Simulation summary

r2SCAN meta-GGA run on KScOsO6 [F-43m] finished: cell volume per atom = 13.6 Å³ per atom
r2SCANh run on RbAuO2 [Cmcm] finished: ΔHf = -0.85 eV/atom
r2SCAN+rVV10 run on Cs4PtAu3 [P-6m2] finished: crystal density = 7.16 g/cc, formation energy ΔEcp relative to the most competing phases = 48 meV atom⁻¹, atomisation energy per atom = 2.82 eV/atom, N(EF) = 0.41 per eV per atom
DFT (PBE) run on Sc3ZrS4 [Pm-3m] finished: net spin moment = 0.00 μB/atom
DFT (PBEsol) run on SrLaCd2Ge2 [P-3m1] finished: electron-phonon resistivity at 300 K along the direction of highest conductivity = 85.88 μΩ cm, electrical resistivity anisotropy ratio (max/min) = 2.16, phonon-limited electrical resistivity at 77 K from the Ziman formula = 23.69 μΩ cm, relative temperature coefficient of the electron-phonon resistivity, d(ln ρ)/dT, at 300 K = 0.34 % per K, τ_Drude(300 K) = 7.4 fs, ħω_p (PBEsol) = 2.51 eV
DFT (PBEsol) run on Zr3Al [Pm-3m] finished: ΔHf = -0.32 eV/atom
r2SCAN+D4 run on Ag3I2Cl [R3m] finished: minimum splitting between the top two valence bands near the VBM = 0.00 eV, minimum eigenvalue of the hole effective-mass tensor = 1.01 mₑ, largest principal effective mass of holes = 20.14 mₑ, energy separation between the highest and second-highest valence bands at the VBM k-point = 0.00 eV, mean conduction-band effective mass parallel to the layers = 0.27 mₑ
r2SCAN+rVV10 run on MoO3·2H2O [P21] finished: net spin moment = 0.00 μB/atom
HSE06 hybrid DFT run on KBaCl3 [P3m1] finished: cell volume per atom = 31.9 Å³ per atom
r2SCAN+rVV10 run on VSbO4 [Pna21] finished: ΔHf = -2.11 eV/atom
r2SCAN+rVV10 run on Li2ThN2 [P-3] finished: cell volume per atom = 12.9 Å³ per atom; vs experimental value: volume = 13.11 Å³/atom (diffraction)
linear response in PBEsol run on MgIn2 [I4/mmm] finished: electron-phonon coupling constant λ = 0.69
DFT (PBEsol) run on NbMo2 [I4/mmm] finished: net spin moment = 0.00 μB/atom
r2SCAN+rVV10 run on NaSbTe2 [R-3m] finished: cell volume per atom = 31.0 Å³ per atom
r2SCAN+rVV10 run on HgGa2Se4 [I-42m] finished: cell volume per atom = 25.3 Å³ per atom
r2SCAN+U run on K2MnBr2F4 [C2/m] finished: maximum magnetic moment on an individual atom = 2.67 μB, μ_0M_s = 0.00 T, ferromagnetic stabilization energy relative to the lowest competing magnetic order = -1 meV per magnetic atom
HSE06 hybrid DFT run on BaNbO3F [Cmc21] finished: theoretical smallest direct gap = 5.43 eV
the learned potential PET-MAD, at its own relaxed structure and not DFT's run on Ca4Ga2N3H [P4mm] finished: mean atomic volume of the MLFF-optimized structure = 15.62 Å³ per atom, MLIP formation energy (MLIP-relaxed structures) = -0.816 eV/atom, energy relative to competing phases from a machine-learning potential at its own optimized geometries = 66 meV atom⁻¹
DFT-LDA run on PbEuCl4 [P4/mmm] finished: TD-DFT optical penetration depth δp at λ = 30.4 nm = 36.8 nm, TD-DFT optical penetration depth δp at λ = 58.4 nm = 12.7 nm, TD-DFT reflectivity R at λ = 30.4 nm = 0.39 %, TD-DFT reflectivity R at λ = 58.4 nm = 4.7 %, optical penetration depth at 30.4 nm divided by that at 58.4 nm = 2.9
r2SCAN meta-GGA run on Li3VSe4 [P-43m] finished: crystal density = 2.76 g/cc, formation energy ΔEcp relative to the most competing phases = 14 meV atom⁻¹, atomisation energy per atom = 3.55 eV/atom
r2SCAN meta-GGA run on MoIrP [Pnma] finished: cell volume per atom = 13.8 Å³ per atom
phonons alone in PBEsol, at 300 K run on Mg4HgIn [P4/mmm] finished: electronic mean free path ℓ at T = 300 K = 13.4 nm
r2SCAN meta-GGA run on BiPO4 [I41/amd] finished: static dielectric constant κ = 25.0
r2SCAN, from the optical spectrum run on SrRh2B2 [Fddd] finished: intraband plasma frequency = 2.37 eV
r2SCAN meta-GGA run on Li2ZnAl2 [R-3m] finished: crystal density = 2.95 g/cc, formation energy ΔEcp relative to the most competing phases = 82 meV atom⁻¹, atomisation energy per atom = 2.48 eV/atom, N(EF) = 0.33 per eV per atom
r2SCAN meta-GGA run on LaRu2Al [R-3m] (remark: the magnetic order is undecided) finished: net spin moment = 0.33 μB/atom
r2SCAN+rVV10 run on Cd2Br5(CN) [Cm] finished: cell volume per atom = 34.4 Å³ per atom
r2SCAN+rVV10 run on Mn3As2 [Pn-3m] finished: cell volume per atom = 19.9 Å³ per atom
r2SCAN meta-GGA run on Ti3Ta2Sb [P-3m1] finished: cell volume per atom = 17.8 Å³ per atom
HSE06 hybrid DFT run on pyrite FeS2 [Pa-3] finished: theoretical smallest direct gap = 2.18 eV
r2SCAN+rVV10 with independent particles and r2SCAN+rVV10's gap run on K2NaGaP2 [Ibam] finished: independent-particle electronic dielectric constant = 6.65, variation of the optical absorption onset with polarisation = 0.19 eV
r2SCAN meta-GGA run on Mg2Hg2In [I4mm] finished: bandwidth of hyperbolic dispersion = 0.00 eV, C* = 1, L* = 95, redness (a*) = 0.00, yellowness (b*) = 1, minimum principal-axis plasma energy ħω_p,min = 8.08 eV